Simulation summary

Q: What does LAK give for NbWC2 (R-3m)?
A: The density of states within about 0.2 eV of the Fermi level is 0.393 states/eV per atom and the mean Fermi velocity is 7.416 10⁵ m/s.

When Ag1 Cu1 S1 (room-temperature orthorhombic (beta), Cmc21) is measured, the band gap is 1.25 eV (powder, 300 K, diffuse reflectance).
Q: What does LDA give for Ag1 Cu1 S1 (Cmcm, no. 63)?
A: The theoretical band gap is 0.00 eV.

Task: estimate the rev-vdW-DF2 result for ReWS3Te (P3m1).
Answer: volume 19.8 Å³ per atom

Q: What does PBEsol give for Cr2 Hf4 N7 V1 (C2/m, no. 12)?
A: The volume is 10.4 Å³ per atom.

Task: estimate the HSE06@PBE result for ordered Ge0.25Si0.75O2 (Pmmm, no. 47) (10 GPa).
Answer: theoretical band gap 6.49 eV

Task: estimate the PBEsol result for Au1 Ni1 (P-6m2, no. 187).
Answer: volume 14.0 Å³ per atom

Task: estimate the PET-OMat-S+D3(BJ) (machine-learned potential) result for S2 Sn1 (Fd-3m, no. 227) (uniaxial [111] strain of +1.6%, laterally clamped).
Answer: energy relative to the unstrained cell 1.694 meV/atom and uniaxial stress, positive in tension 1.510 GPa

As measured, La1 Ru3 Si2 (P63/m) has a volume of 16.55 Å³/atom (diffraction).
Q: What does r2SCAN+SOC give for La1 Ru3 Si2 (P6/mmm, no. 191) (remark: doubtful: it relaxed to a cell whose proportions differ from the given one's by over 8%)?
A: The volume is 16.7 Å³ per atom.

Q: What does r2SCAN give for Na3V6N11 (P4bm)?
A: The mean electron mass is 1.57 electron masses.

Task: estimate the PBEsol result for La1 O3 Y1 (P3m1, no. 156) (5 GPa).
Answer: change in volume -3.559 %

Task: estimate the HSE06@PBE result for ordered Ga0.875Al0.125P (P-4m2, no. 115) (biaxial ε_∥ = +2.4%, (001) plane).
Answer: theoretical band gap 1.84 eV

Task: estimate the r2SCAN result for Al1 As1 In2 P2 (P3m1, no. 156).
Answer: elastic constant C13 38.33 GPa, elastic constant C33 139.4 GPa, elastic constant C44 32.24 GPa, Poisson's ratio (Hill average) 0.277, Vickers hardness (empirical estimate) 5.549 GPa and longitudinal speed of sound in a polycrystal 5.209 km/s